Calculated properties

- delta-AuSn: DFT (r2SCAN) cell volume per atom 23.0 A^3/atom; vs lab value: volume 22.35 Å³/atom (diffraction)
- tetragonal Cs₂HgGeBr₆ (space group P4/mmm): DFT (PBEsol) cell volume per atom 33.4 A^3/atom
- trigonal WMo₃S₃Se₅ (space group P3m1), -1.5% (0001) biaxial strain: GFN1-xTB (tight binding) (remark: doubtful: it relaxed to a cell whose proportions differ from the given one's by over 8%) cell volume per atom 18.3 A^3/atom
- Ag2Ga (space group P-62m), at 1.5 GPa: DFT (PBEsol) cell volume per atom 16.0 A^3/atom
- monoclinic VSnS₄ (space group P2/m), -1.6% strain applied along the [001] axis: DFT-LDA cell volume per atom 18.5 A^3/atom
- Gd2CuO4 (space group I4/mmm): r²SCAN+D3(BJ) cell volume per atom 12.6 A^3/atom; vs lab value: volume 12.75 Å³/atom (diffraction)
- α-manganese(II) telluride, +1% strain applied along the [11̄00] axis: DFT (PBE) cell volume per atom 23.3 A^3/atom; vs lab value: unstrained MnTe (P63/mmc): volume 26.62 Å³/atom (diffraction)
- orthorhombic In₂Ga₃Sb₅ (space group Imm2), -3.6% strain applied along the [100] axis: DFT (r2SCAN) cell volume per atom 30.7 A^3/atom
- tetragonal PtCoNiSi₆ (space group I4mm), external pressure of 6 GPa: MACE-MPA-0 (machine-learned potential) cell volume per atom 13.7 A^3/atom
- rhombohedral NaMo₆Se₈ (space group R3̄), external pressure of 4 GPa: r²SCAN+rVV10 cell volume per atom 19.6 A^3/atom; vs lab value: NaMo6Se8 (R-3) at ambient pressure: volume 20.66 Å³/atom (300 K, diffraction)
- hexagonal Cu₁₂AlZnBi₂ (space group P6̄m2), -0.8% strain applied along the [112̄0] axis: DFT (PBEsol) cell volume per atom 13.7 A^3/atom
- tetragonal CdMg₄Se₅ (space group I4̄m2): PET-OMAD-S (machine-learned potential) cell volume per atom 26.6 A^3/atom
- B2 nickel monoaluminide: DFT (PBE) cell volume per atom 12.1 A^3/atom; vs lab value: volume 11.96 Å³/atom (diffraction)
- hexagonal TiMoGe₂ (space group P6̄m2), +2.4% (0001) biaxial strain: SevenNet-l3i5 (machine-learned potential) cell volume per atom 16.6 A^3/atom
- tetragonal MgSn₅O₆ (space group P4mm): CHGNet 0.3.0+D3(BJ) (machine-learned potential) cell volume per atom 16.7 A^3/atom
- Ti7V (space group P-6m2): MACE-MPA-0 (machine-learned potential) cell volume per atom 16.8 A^3/atom